Formula	Symmetry	lab value	Functional	Remark	Volume [Å³ per atom]
SrS2	C2/c, monoclinic	-	DFT-HSE06	-	26
Ba2SiSe3S2	Cm, monoclinic	-	MACE-MPA-0 (machine-learned potential)	-	30
Ba2Al	P-62m, hexagonal	-	DFT-PBEsol	-	41
ZnLaSn	I4/mmm, tetragonal	-	DFT-HSE06	-	27
Ca2Pt2SiGe	P21, monoclinic	-	DFT-PBEsol	-	22
Na3LiH4Se4	P2, monoclinic	-	DFT-PBEsol	-	23
GeBi2Se4	R-3m, rhombohedral	-	DFT (LDA)	-	25
Ti2TaCu6	P6/mmm	-	PET-MAD-S 1.6 (machine-learned potential)	-	13
HfSnO4	P2/c, monoclinic	-	DFT-HSE06	-	12
SnTe5	P2/m, monoclinic	-	DFT-PBEsol	-	31
Sr4CrMoO8	Cmmm, orthorhombic	-	DFT-PBEsol	doubtful	13
CaIrPtSi2	P4/nmm	-	r2SCAN+SOC	-	17
Rb4Al2InGa3	Cm, monoclinic	-	DFT-HSE06	-	32
AlGaBi2O8	Immm, orthorhombic	-	DFT-r2SCAN	-	11
CsCl-type CsH	Pm-3m, cubic	CsH (Fm-3m): volume = 32.40 Å³/atom (diffraction)	PET-OMAD-S (machine-learned potential)	-	26
YGaN2	P3121, trigonal	-	SOGGA	-	13
Cu6Ag4ZnCd	Amm2, orthorhombic	-	DFT-PBEsol	-	14
GdMn2Si2	I4/mmm, tetragonal	-	DFT-PBEsol	-	15
Ta2NbC3	Cmcm, orthorhombic	-	MACE-MPA-0 (machine-learned potential)	-	11
Ba2UMnS4O2	I4/mmm, tetragonal	-	PET-OMat-S (machine-learned potential)	-	23
MgSc2SnSi	Pmc21, orthorhombic	-	WC	-	21
ZrTi4Fe5	P4/mmm, tetragonal	-	MACE-MPA-0 (machine-learned potential)	-	14
Cd4SSe2Te	I-42m, tetragonal	-	DFT-r2SCAN	-	29
CsRbNbCl4Br2	I-4m2, tetragonal	-	SG4	-	31